C16H20N2O6 (P-1): theory against experiment

### Volume
| source | value | notes |
|---|---|---|
| r²SCAN+rVV10 | 8.81 Å³/atom | calculated |
| lab | 9.26 Å³/atom | 173 K, diffraction |
| lab | 9.45 Å³/atom | 293 K, diffraction |